- Nb₃Mo₃Al₂ [Pmm2], no spin: r²SCAN volume per atom 16.2 Å³ per atom
- Ti₅Ge [Cmmm]: r²SCAN volume per atom 16.6 Å³ per atom
- BiSc3Te2 [Cmcm]: r2SCAN+rVV10 area-weighted mean surface energy from the Wulff construction 0.92 J/m2, degree of flatness of the equilibrium particle shape 1.024, elongation of the equilibrium crystal shape 1.1, sphericity of the equilibrium crystal shape 0.94, formation energy of a 5 nm nanoparticle -1.021 eV atom⁻¹
- zinc blende aluminum arsenide(110) [F-43m]: r²SCAN γ_surf 0.86 J/m2
- Co₃CdN(111) [Pm-3m]: r²SCAN γ_surf 1.54 J/m2
- rock salt silver fluoride: r2SCAN+rVV10 volume per atom 14.6 Å³ per atom; vs experiment: volume = 14.89 Å³/atom (diffraction)
- 6H-perovskite Ba₃ZnSb₂O₉(10-10): r²SCAN γ_surf 0.85 J/m2
- yttrium carbodiimide (Y₂(CN₂)₃) [R-3c]: r2SCAN+rVV10 incompressibility 81 GPa